Calculated properties

N2S3O in No. 9, under an applied pressure of 8 GPa by r2SCAN+D3(BJ) -> calculated bandgap 1.98 eV
Ga5AlP4As2 in No. 156, -2% strain applied along the [11-20] axis by WC -> atomic volume 21.3 Å^3/atom
Mg5Co in No. 123 by optB88-vdW -> density of states N(E) averaged over approximately EF ± 0.2 eV 0.512 states/eV per atom
CaHgO2 in No. 194 by HSE06 -> electron effective mass 0.84 m0
Ba2HfPdO6 in No. 225 by PBEsol+DMFT -> calculated bandgap 2.42 eV
Ge2STeSe2 in No. 8 by rVV10 -> atomic volume 30.4 Å^3/atom
V4Nb in R-3m by r²SCAN (remark: doubtful) -> basal-plane resistivity due to electron-phonon scattering at 300 K 56.25 μΩ·cm, ρc (phonon-limited, 300 K) 53.79 μΩ·cm, e-ph coupling constant 1.923, average distance an electron travels between collisions at 300 K 1.132 nm
Ir2PdMg3 in No. 65 by PBEsol -> atomic volume 14.9 Å^3/atom
Hg2Cd4TeSSe4 in No. 8 by PET-OMat-S (machine-learned potential) -> bulk modulus B0 42 GPa
Hf2Zr3Cu in P4/mmm by LDA -> density of states N(E) averaged over approximately EF ± 0.2 eV 1.176 states/eV per atom
WRuAl2 in I4/mmm by r²SCAN -> in-plane ρλ product 7.111 10⁻¹⁶ Ω m², c-axis resistivity scaling figure of merit (ρ0λ) 7.491 10⁻¹⁶ Ω m²
V7Ge in No. 200 by HSE06 (remark: without LO-TO splitting) -> highest optical phonon frequency at Γ 338 1/cm
KAsF4 in No. 5, +0.75% (001) biaxial strain by PBEsol -> strain-induced change in total energy 0.166 meV atom⁻¹, average in-plane stress (tensile positive) 0.201 GPa
Nb2C in No. 164 by PBEsol (remark: without LO-TO splitting) -> highest optical phonon frequency at Γ 635 1/cm
α-cristobalite SiO2, +3% strain applied along the [001] axis by BKS (force field) -> atomic volume 13.6 Å^3/atom; vs measured: unstrained SiO2 (P41212): volume = 14.35 Å³/atom (diffraction)
BaSr3ZnCd in No. 38 by PET-MAD-S 1.6 (machine-learned potential) -> polycrystalline shear modulus in the Voigt-Reuss-Hill approximation 10.88 GPa, Hill-averaged Young's modulus 26.83 GPa, highest Γ-point phonon frequency of the simulation cell 111.8 1/cm, Ba4ZnCd–Sr4ZnCd mixing energy (Cmmm endmembers as reference) 5.276 meV atom⁻¹, Hill-averaged Poisson ratio 0.233, longitudinal wave velocity of the polycrystalline aggregate 2.816 km s⁻¹
Ta2RhPd in No. 123 by HSE06 -> bulk modulus B0 238 GPa
Fe8Co3Ni in No. 12 by PBEsol+DMFT -> calculated bandgap 0.00 eV
HfCdGa2 in No. 123 by RPA@r2SCAN -> enthalpy of formation -0.26 eV per atom
MgHgSe2 in I-42d by PBEsol -> softest optical mode frequency at q = 0 (negative if unstable) 28.04 1/cm, mean κ_lat (T = 300 K) 1.097 W/mK, in-plane (⊥ c) lattice thermal conductivity at 300 K 1.095 W/mK, average lattice thermal conductivity of the isotopically pure crystal at 300 K 1.105 W/mK
Rh2In2Sn in No. 164, +3% (0001) biaxial strain by BLYP -> calculated bandgap 0.00 eV
Ba2AuO2Br in No. 166 by PBEsol -> softest optical mode frequency at q = 0 (negative if unstable) 42.06 1/cm, mean electronic dielectric constant ε∞ 3.930, mean κ_lat (T = 300 K) 2.576 W/mK, in-plane (⊥ c) lattice thermal conductivity at 300 K 2.754 W/mK, κL along the c axis at 300 K 2.221 W/mK, average lattice thermal conductivity of the isotopically pure crystal at 300 K 2.585 W/mK
Sr2CaPbTe4 in P2/m by r2SCAN+rVV10 (remark: doubtful: it includes the strain energy of another functional's geometry) -> enthalpy of formation -1.61 eV per atom
TiZr3SSe7 in P3m1, -0.5% biaxial strain in the (0001) plane by LDA -> atomic volume 22.2 Å^3/atom